Simulation summary

When MnGe (P213) is measured, the ordered moment is 1.81 μB (for Mn, in a model of a helix of constant moment, at 1.8 K, by neutron diffraction, on a powder).
Task: estimate the LDA+SOC result for MnGe (manganese monogermanide) [P6/mmm] ((0001)-layered antiferromagnetic order).
Answer: density of states within about 0.4 eV of the Fermi level 1.006 states/eV per atom, largest spin moment on one atom 1.702 μB and largest orbital moment on one atom, in size 0.026 μB

Task: estimate the r2SCAN+SOC result for Lu2Ir5B4 [Fmmm].
Answer: density of states within about 0.4 eV of the Fermi level 0.248 states/eV per atom